Simulation summary

We ran r2SCAN on Sc16Cu32Ga15Si (space group Im-3m) and found that its shear modulus is 40 GPa and its Young's modulus is 109 GPa.
When the V_{Te}[0] defect in Pb4GeTe5 (space group R-3m) (Te-rich limit) is calculated with r2SCAN+rVV10, the defect formation energy is 2.3 eV.
We ran r2SCAN on Mn4Zr3Ge4(121) surface (space group Immm) and found that its adsorption energy of whole NH3 in r2SCAN is -1.24 eV.
When FeSc2Si2 (space group C2/m) is calculated with r2SCAN+rVV10, the surface energy of the lowest termination of the easiest face is 1.47 J/m² and the work function of the lowest termination of the easiest face is 3.21 eV.
When W2MnLi2O8 (space group P-1) is calculated with r2SCAN+U, the density is 6.68 g/cm³ and the energy above competing phases is -3 meV/atom.
When GaYBa2Te5 (space group Cmc21) is calculated with r2SCAN's bands and phonons, by Fröhlich's formula, the Fröhlich coupling α of the more strongly coupled carrier, with r2SCAN's phonons is 1.5.
When PtSbTe (space group P213) is calculated with r2SCAN, the net moment is 0.0 μB/atom.
We ran r2SCAN on Cu2SiSe3(010) surface (space group Cc) and found that its surface energy is 0.4 J/m2.
When VAl31O48 (space group R3) is calculated with r2SCAN, the bulk modulus is 255 GPa.
When a neutral Se vacancy in Cs2Bi4Se7 (space group P21/m) (Se-rich) is calculated with r2SCAN+rVV10, the defect formation energy is 1.9 eV.
When V2NbP (space group Cmcm) is calculated with r2SCAN+rVV10, the volume is 14 Å³/atom.
When WC-type VN (space group P-6m2) is calculated with PBEsol, the energy of formation is -1.4 eV/atom. Experiment gives VN (Fm-3m) a formation enthalpy of -217.1 kJ/mol (298.15 K).
We ran PBEsol on Bi16Au12La11As (space group P1) and found that its net moment is 0.0 μB/atom.
We ran r2SCAN on V5C2(15-2) surface (space group C2/m) and found that its work function is 3.5 eV.
When CuSbS (space group Pnma) is calculated with r2SCAN, the shear modulus is 27 GPa and the Young's modulus is 70 GPa.
We ran r2SCAN on ZnKSb(11-23) surface (space group P63/mmc) and found that its surface energy is 0.5 J/m2.
When cubic double perovskite WZnBa2O6 is calculated with G0W0@r2SCAN, before the exciton, the calculated band gap by G0W0, before the exciton is 4.81 eV.
We ran r2SCAN on NiHf3Si3 (space group C2/m) and found that its bulk modulus is 170 GPa.
When ZrY3O6(21-34) surface (space group R-3) is calculated with r2SCAN+rVV10, the surface energy is 1.3 J/m2.
We ran r2SCAN+rVV10 on Bi4O4Se3 (space group Cm) and found that its volume is 19 Å³/atom.
We ran r2SCAN on ordered TaTe0.5S1.5 (space group P3m1) and found that its density is 7.24 g/cm³, its energy above competing phases is 72 meV/atom, its cohesive energy is 5.48 eV/atom and its states at Fermi level is 0.50 per eV per atom.
We ran r2SCAN on GaV2C (space group P63/mmc) and found that its energy of formation is -0.6 eV/atom.
We ran r2SCAN on Nb2ThN4(110) surface (space group Cmcm) and found that its work function is 3.2 eV.
We ran HSE06, as a correction to r2SCAN+rVV10 on MoYB4(211) surface (space group Pbam) and found that its ionisation energy by HSE06 is 4.37 eV and its electron affinity by HSE06 at the most stable face is 3.84 eV.
When BaGe7P10 (space group P1) is calculated with r2SCAN, the calculated band gap is 0.9 eV.
We ran the study of adsorption in BEEF-vdW (on RPBE's structures) on Al3ZnCu6(101) surface (space group P21/m) and found that its spread of the adsorption energy of S over BEEF-vdW's ensemble is 0.18 eV.
When pyrochlore Ti2Y2O7 is calculated with HSEsol, the volume is 11 Å³/atom. Experimentally, it has a volume of 11.70 Å³/atom (293 K, diffraction).
We ran derived from a search for surface states (r2SCAN+rVV10) on InMg2AgS4 (space group Cm) (remark: may differ on a face or cut of like energy) and found that its share of the crystal's semilocal gap that the face keeps is 100 %.
We ran r2SCAN+rVV10 on interstitial H in LaGaBi2 (space group P6/mmm) and found that its binding energy of one added H atom is -0.30 eV, its volume that one added H atom takes up is 6.2 Å³ and its change of the cell's net moment with one H atom added is 0.00 μB.
When ZrCuNaSe3 (space group Pnma) is calculated with r2SCAN+rVV10, the density is 5.23 g/cm³, the energy above competing phases is -24 meV/atom and the cohesive energy is 4.46 eV/atom.
We ran r2SCAN+rVV10 on NdGa6 (space group P4/nbm) and found that its volume is 19 Å³/atom.
We ran r2SCAN+rVV10 on BiZnBaAs (space group I4/mmm) and found that its net moment is 0.0 μB/atom.